DFT results

| formula | space group | method | remark | volume [Å³/atom] | experiment |
|---|---|---|---|---|---|
| gamma′-TiCo3 | - | PET-OMat-S (machine-learned potential) | - | 11.4 | volume 11.80 Å³/atom (diffraction) |
| CuNiZn2S8 | P-1, #2 | r2SCAN meta-GGA | - | 16.5 | - |
| Ga | Cmce, #64 | GGA-PBEsol | - | 19.4 | volume 19.47 Å³/atom (diffraction) |
| SiGe | Pm, #6 | GGA-PBE | - | 21.9 | - |
| Ta2N | I41/amd | MACE-MPA-0 (machine-learned potential) | doubtful: it relaxed to a cell whose proportions differ from the given one's by over 8% | 13.3 | - |
| Ga5AlN6 | P31m, #157 | GGA-PBEsol | - | 11.2 | - |
| Si2CGe | R3m | DFT-LDA | - | 14.4 | - |
| Hf3Ti2SiC6 | P31m, #157 | PET-OMAD-S (machine-learned potential) | - | 13.1 | - |
| rock-salt ZnO | - | GGA-PBE | - | 10.1 | ZnO (P63mc): volume 11.80 Å³/atom (diffraction) |
| TeSe3 | P3121, #152 | r²SCAN+D3(BJ)-ATM | doubtful: it relaxed to a cell whose proportions differ from the given one's by over 8% | 29.5 | - |
| PdNiSi2 | Pmm2, #25 | r2SCAN meta-GGA | - | 12.8 | - |
| FeYAsS | P4/nmm, #129 | GGA-PBE | - | 19.8 | - |
| Bi2NbVO8 | I-4m2, #119 | GGA-PBEsol | - | 14.9 | - |
| PbSn4Se5 | I4/mmm, #139 | GGA-PBEsol | - | 26.7 | - |
| LaSi2TaO8 | I-4m2 | MACE-MPA-0 (machine-learned potential) | - | 12.1 | - |
| InAlN2 | P3m1, #156 | PW91 | - | 13.4 | - |
| Cs2SiCl6 | Fm-3m, #225 | SevenNet-l3i5 (machine-learned potential) | - | 32.3 | - |
| AlBNSb | R3m, #160 | GGA-PBEsol | - | 14.4 | - |
| TiMoSi2 | Pmn21, #31 | r2SCAN meta-GGA | - | 14.4 | - |
| KYS2 | R-3m, #166 | MACE-MPA-0 (machine-learned potential) | - | 26.3 | volume 25.54 Å³/atom (293 K, diffraction) |
| Cs2PdC2 | P-3m1, #164 | GGA-PBE | - | 30.3 | volume 29.02 Å³/atom (diffraction) |
| Sc3AlN4 | Pm-3m, #221 | GGA-PBE | - | 10.9 | - |
| L10 PdNi | - | GGA-PBEsol | - | 12.6 | - |
| SnSi2 | P3m1, #156 | GGA-PBEsol | - | 24.5 | - |
| Cd2P3I | C2/c | PET-OMAD-S+D3(BJ) (machine-learned potential) | - | 22.3 | Cd2P3I (Cc): volume 23.74 Å³/atom (diffraction) |
| HfZrS4 | C2/m, #12 | PET-OMat-S+D3(BJ) (machine-learned potential) | - | 21.7 | - |
| HfTiO4 | P21/m, #11 | MACE-MPA-0 (machine-learned potential) | - | 11.9 | - |
| alpha-quartz SiO2 | P3121 | rigid-ion Morse (force field) | - | 12.7 | volume 12.56 Å³/atom (298 K, diffraction) |
| Al6AsPN4 | Cm, #8 | GGA-PBE | - | 13.5 | - |
| LuTaO4 | Pc, #7 | GGA-PBE | - | 12.2 | LuTaO4 (P2/c): volume 11.92 Å³/atom (diffraction) |
| Tl3AsSe3 | R3m, #160 | r2SCAN meta-GGA | - | 30.1 | volume 28.50 Å³/atom (diffraction) |
| InAlNSb | P3m1, #156 | WC | - | 21.8 | - |